Calculated properties

Compound	Space group	System	Functional	Remark	Result	lab value
InAlO3	R32	+1.5% uniaxial strain along [1-100]	HSE06@PBE	-	calculated VBM–CBM gap 4.07 eV	-
CdSe	F-43m, No. 216	on the lattice of CdS	PBE+D3(BJ)	-	incompressibility 85 GPa	unstrained CdSe (wurtzite, P63mc): bulk modulus 53 GPa
La2PtSnO6	R-3, No. 148	-	SevenNet-0 (machine-learned potential)	-	cell volume per atom 13.9 Å^3/atom	-
B2 TiAu	-	-	DFT (PBE)	-	cell volume per atom 17.5 Å^3/atom	volume 17.23 Å³/atom (diffraction)
AlGaB2N4	Amm2	-	PBE0@PBE	-	calculated VBM–CBM gap 5.08 eV	-
Ge3Hf3N8	Cc	-	SevenNet-0 (machine-learned potential)	-	polycrystalline shear modulus in the Voigt-Reuss-Hill approximation 43.74 GPa; VRH-averaged elastic modulus E 116.2 GPa; Poisson's ratio from the Hill-averaged bulk and shear moduli 0.329; longitudinal sound velocity vl (polycrystalline) 4.950 km s⁻¹; polycrystalline transverse sound velocity 2.501 km s⁻¹; θD from elastic constants 341.0 K	-
Al12PbSn	P4/mmm, No. 123	at 6 GPa	DFT (PBE)	doubtful	density of states within about 0.4 eV of the Fermi energy 0.556 states/eV per atom	-
Fe2BiCl	-	sheet	HSE06 hybrid DFT	doubtful: this k-mesh is coarse for a metal	workfunction 4.35 eV	-
cubic perovskite BaTiO3	-	+3% biaxial strain in the (001) plane, other dimensions held	DFT (PBE)	-	average electron effective mass 0.65 m0	unstrained BaTiO3 (P4mm): electron mass 6.5 m_e
TaW2O8	Amm2, No. 38	+0.8% uniaxial strain along [010]	DFT (PBEsol)	-	cell volume per atom 11.7 Å^3/atom	-
MgZnO2	R3m	+3% biaxial strain in the (0001) plane	rigid-ion Morse (force field)	-	cell volume per atom 12.3 Å^3/atom	-
ordered InP0.5As0.5	P3m1, No. 156	-	DFT (PBEsol)	-	second-order elastic constant C44 23.01 GPa; Poisson's ratio from the Hill-averaged bulk and shear moduli 0.295; HV (empirical estimate) 4.261 GPa; longitudinal sound velocity vl (polycrystalline) 4.319 km s⁻¹; polycrystalline transverse sound velocity 2.329 km s⁻¹; θD from elastic constants 258.7 K	-
HfTi5N6	P-31m, No. 162	on the lattice of HfMo5N6	DFT (PBE)	-	density of states within about 0.4 eV of the Fermi energy 0.602 states/eV per atom	-
HfReS2Se2	P-6m2, No. 187	+3.6% biaxial strain in the (0001) plane	rev-vdW-DF2	-	unit-cell parameter a 3.566 Å; unit cell dimension c 12.21 Å; mass per unit volume 7.242 g/cm3; average nearest-neighbor distance 2.575 Å; shortest bond length from Se to its first coordination sphere 2.671 Å; maximum first-shell bond length around selenium 2.671 Å	-
Fe5Pt3Ni4	Pm, No. 6	-	r2SCAN meta-GGA	-	total magnetic moment per atom 1.59 μ_B/atom	-
chalcopyrite LiInS2	-	-	PET-OMat-S+D3(BJ) (machine-learned potential)	-	ΔEf -1.05 eV per atom	-
CsLiMoSe4	F-43m, No. 216	-	DFT (PBEsol)	doubtful	hole eff. mass (directional harmonic avg.) 0.922 m0	-
δ′-Ti2N	-	-	GFN1-xTB (tight binding)	-	cell volume per atom 12.2 Å^3/atom	volume 12.58 Å³/atom (diffraction)
Sc3InN4	C2/m	C2/m order with 38% unlike pairs	DFT (PBE)	-	cell volume per atom 11.9 Å^3/atom	-
MnFePtNi	Pmmm	+1.5% uniaxial strain along [001]	DFT (PBEsol)	-	total magnetic moment per atom 0.00 μ_B/atom	-
CrCuTe2	P4/mmm, No. 123	-	DFT (PBE)	-	total magnetic moment per atom 0.89 μ_B/atom	-
perovskite MgGeO3	Pnma, No. 62	+1% biaxial strain in the (001) plane, other dimensions held	DFT (PBEsol)	-	average electron effective mass 0.37 m0	-
Ni2MgGe	Fm-3m	on the lattice of Ni2MgSn	r2SCAN meta-GGA	-	calculated VBM–CBM gap 0.00 eV	-
ZnSnN2	R3m	+2% biaxial strain in the (0001) plane, other dimensions held	r2SCAN+rVV10	-	energy relative to the unstrained structure 12.45 meV atom⁻¹; avg. in-plane stress (+ = tension) 7.042 GPa	-